Simulation summary

Ga₃AlIn₂Sc₂O₁₂ (space group R3, rhombohedral) was studied in SevenNet-0 (machine-learned potential), where its formation energy per atom equals -2.33 eV atom⁻¹.
WSSe (space group Pm, monoclinic) was studied in r2SCAN+rVV10, where its formation energy per atom equals -0.79 eV atom⁻¹.
C49 TiSi2 (space group Cmcm) was studied in PBE, where its formation energy per atom equals -0.56 eV atom⁻¹. Experimentally, TiSi2 (Fddd) has a formation enthalpy of -171 kJ/mol (solute-solvent drop calorimetry).
Within PBE+D3(BJ), ReMoS₂Se₂ (space group Cm, monoclinic) is found to have a formation energy per atom of -0.57 eV atom⁻¹.
Within revPBE, SnPbCs₂I₆ (space group Pmc2₁, orthorhombic) (remark: doubtful: it includes the strain energy of another functional's geometry) is found to have a formation energy per atom of -0.95 eV atom⁻¹.
Within r2SCAN+rVV10, Nb₄Ag₂O₁₁ (space group R3c, rhombohedral) (remark: doubtful: it includes the strain energy of another functional's geometry) is found to have a formation energy per atom of -2.35 eV atom⁻¹.
GaBAs₂ (space group Pmn2₁, orthorhombic) was studied in PBEsol+D3(BJ), where its formation energy per atom equals -0.03 eV atom⁻¹.
HfNb2Zr2N5 (space group Cm) was studied in PBE, where its formation energy per atom equals -1.48 eV atom⁻¹.
Within PBEsol, Ni₆Pd₆CoFeV₂ (space group I4̄2m, tetragonal) is found to have a formation energy per atom of -0.08 eV atom⁻¹.
A sheet of HfSn2S5Se was studied in PBEsol, where its formation energy per atom equals -0.75 eV atom⁻¹.
Within PBE+D3(BJ), a sheet of PtSSe (space group P-3m1) (1 layer) is found to have a formation energy per atom of -0.26 eV atom⁻¹.
ordered GaAs₀.₅P₀.₅ (space group Cm, monoclinic) was studied in MACE-MPA-0+D3(BJ) (machine-learned potential), where its formation energy per atom equals -0.37 eV atom⁻¹.